DFT results

HfZr2TiO8 in Pm; PBE; shortest Zr–neighbor distance in the first coordination shell: 2.060 Å; maximum first-shell bond length around zirconium: 2.332 Å
MoP in I41md, on the lattice of TaP; r2SCAN (remark: without LO-TO splitting); maximum zone-center phonon frequency (no LO-TO splitting): 400 1/cm; vs experimental value: unstrained MoP (P-6m2): highest zone-centre phonon = 409 cm⁻¹ (single crystal, Raman at room temperature)
SrCa4Fe2O8 in I4/mmm; PBE+U; unit cell dimension a: 7.989 Å; lattice parameter c: 6.200 Å
Pd3Ag2Cu7 in P-4m2; PBEsol (remark: doubtful); density of states N(E) averaged over approximately E_F ± 0.4 eV: 0.349 states/eV per atom
NaSrCrO3 in Cmce; r2SCAN; net magnetic moment μ: 0.50 μB per atom
Cd3In2GeO8 in Cm, -0.5% biaxial strain in the (001) plane; SevenNet-0+D3(BJ) (machine-learned potential); energy difference ΔE with respect to the unstrained lattice: 0.276 meV/atom; direction-averaged in-plane stress σ_ip (positive for tension): -0.652 GPa
ordered Si0.5Ge2.5P4 in Pm; PBEsol; volumetric mass density: 3.412 g cm⁻³; mean nearest-neighbor separation: 2.306 Å; unit cell dimension a: 9.695 Å; cell length b: 3.737 Å; lattice parameter c: 9.830 Å; interaxial angle β in the conventional cell: 119.2 °
ordered Sn0.5Ge0.5Se0.25Te0.75, two-dimensional structure; r2SCAN+rVV10 (remark: doubtful); ionisation energy: 3.96 eV